First-principles data

LAK run on Si5C (I-4m2), As_{C}, 1 out of 5 (remark: doubtful: it includes the strain energy of another functional's geometry) finished: energy of substitution = -1.57 eV
PBE+D3(BJ) run on Cu2HgSnS4 (I-42m), neutral Sn vacancy, 32-atom cell, from the pure elements (remark: doubtful: it includes the strain energy of another functional's geometry) finished: formation enthalpy = 3.51 eV
GGA-PBEsol run on AgCuS (Cmcm), (010) surface, 6.7 Å film finished: E_vac − E_CBM = 4.48 eV
SevenNet-l3i5 (machine-learned potential) run on CdZnO2 (P-4m2), Cu_{i}^×, 32-atom cell, μi = μi(pure element) finished: formation enthalpy = 1.59 eV
TASK run on SrCaSn2O6 (Fm-3m) finished: me* = 0.24 m₀
r2SCAN+rVV10 run on W3MoS5Se3 (Cm), Va_{S}^× (site 5 of 5), calculated in a cell of 24 atoms finished: computed max. energy gap near EF = 0.330 eV, computed highest occupied to lowest unoccupied eigenvalue gap = 0.330 eV
LDA run on RuPtAl2 (Fm-3m) finished: DOS within ~0.4 eV of EF = 0.330 states/eV per atom
r²SCAN run on LaNi2SiGe (I4mm), (1 1 0) facet, 6.2 Å thick film finished: work function φ = 3.76 eV
PBE+D3(BJ) run on VSn2S3Se3 (Cm), atomically thin sheet, 1L finished: nearest-neighbor distance averaged over all atoms = 2.495 Å, geometric thickness (center to center of the outermost atoms) = 3.198 Å, cell length a = 3.593 Å, b-axis lattice constant = 19.43 Å
GGA-PBE run on Al3Ag (Pm-3m) finished: elastic Debye temperature θD = 268.8 K
PBE+D3(BJ) run on TaMoS4 (C2/m), atomically thin sheet, 1L finished: DOS within ~0.2 eV of EF = 0.448 states/eV per atom
GGA-PBE run on TiVSi4 (P21/m), (010) surface, 3.6 Å film finished: work function φ = 4.42 eV
PET-OMAD-S (machine-learned potential) run on GaAl5As6 (Pmm2), C_{As} (site 1 of 4), 1 out of 12 finished: energy of substitution = 1.98 eV
r²SCAN run on GaAl5N6 (Cm), O_{N} (site 4 of 6), 5.56% O substitution finished: computed max. energy gap near EF = 4.035 eV, computed highest occupied to lowest unoccupied eigenvalue gap = 0.000 eV
r²SCAN run on HfZrO4 (I41/a) (remark: doubtful) finished: direction-averaged hole mass mh (harmonic mean) = 1.262 m₀
GGA-PBE run on SnSi4C3Ge2 (R3m), P substituting for Ge (site 1 of 2), 1 in 8 finished: DOS within ~0.4 eV of EF = 0.149 states/eV per atom
r2SCAN+rVV10 run on TiNi2Al3 (P-3m1), (10-10) surface, 7.2 Å film finished: DOS within ~0.2 eV of EF = 0.852 states/eV per atom
GGA-PBE run on Bi3As5 (R3m), neutral Bi-on-As antisite (next to 3 Bi), 32-atom cell, Bi-rich finished: formation enthalpy = 0.58 eV
GGA-PBEsol run on HfSiO4 (Cmmm), (0 1 0) facet, 13.0 Å thick film finished: E_vac − E_CBM = 5.79 eV
GGA-PBE run on SnPb2S3 (I4/mmm), (1 1 0) facet, 11.9 Å thick film finished: VBM depth below vacuum = 4.35 eV
PBE0@PBE run on monoclinic KO3Cl (P21/m), (010) surface, 11.2 Å film finished: computed minimum vertical band gap = 7.766 eV; vs observed: bulk KO3Cl (P21/m): band gap 8.0 eV (reflection and photoemission yield spectra)
GGA-PBEsol run on MgTaN2 (P4/mmm), (110) surface, 8.7 Å film finished: computed energy gap = 0.00 eV
HSE run on KRbHfCl6 (F-43m) (remark: doubtful: it includes the strain energy of another functional's geometry) finished: mixing energy relative to Rb2HfCl6 and K2HfCl6 in the Fm-3m structure = 0.739 meV atom⁻¹
GGA-PBE run on Co2NiSi6 (I4/mmm), neutral Si interstitial, 45-atom cell, from the pure elements finished: formation enthalpy = 2.65 eV